Computed values

BaBr2H4O2 (C2/c), (001) slab, 3.8-Å-thick slab by PBEsol -> theoretical smallest direct gap 4.211 eV
YSc4AlN6 (yttrium scandium aluminum nitride) (C2/m), (100) slab, 9.5-Å-thick slab by HSE06 (remark: doubtful: the cell's symmetry or starting geometry may have kept it from a lower structure) -> theoretical smallest direct gap 1.599 eV
CsLiCdO2 (P-1) by PBEsol (remark: doubtful: it relaxed to a cell whose proportions differ from the given one's by over 8%) -> theoretical smallest direct gap 1.667 eV
Pb2SeTe (Pmn21) by GW (G0W0 from r2SCAN) -> theoretical smallest direct gap 0.979 eV [measured: PbSe0.5Te0.5 (alloy, Fm-3m): band gap 0.3 eV (300 K, optical gap)]
LiBeN (P21/c), (001) surface, 11.8 Å film by HISS -> theoretical smallest direct gap 3.330 eV
ZnHfN2 (zinc hafnium nitride) (R-3m), (11-20) slab, 13.2-Å-thick slab by HSE06 -> theoretical smallest direct gap 2.467 eV
ordered Ga0.2Al0.8As0.4Sb0.6 (I-4m2), (100) slab, 4.2-Å-thick slab by HISS -> theoretical smallest direct gap 1.985 eV
KNa2P (Pmmn), (010) surface, 16.0 Å film by HSE06 -> theoretical smallest direct gap 0.909 eV
AgCd2GaSe4 (silver cadmium gallium selenide) (Cm) by HSE03 -> theoretical smallest direct gap 0.490 eV [measured: AgCd2GaSe4 (Pmn21): band gap 1.7 eV (293 K, optical absorption edge)]
ordered In0.6Ga0.4As0.4Sb0.6 (I-4m2), (100) slab, 6.6-Å-thick slab by HSE06 -> theoretical smallest direct gap 0.580 eV
ordered Cd0.4Zn0.6S (Cm), (010) slab, 5.8-Å-thick slab by HISS -> theoretical smallest direct gap 3.610 eV
SrNiH6 (strontium nickel hydride) (R-3m), (11-20) slab, 7.0-Å-thick slab by PBEsol -> theoretical smallest direct gap 1.664 eV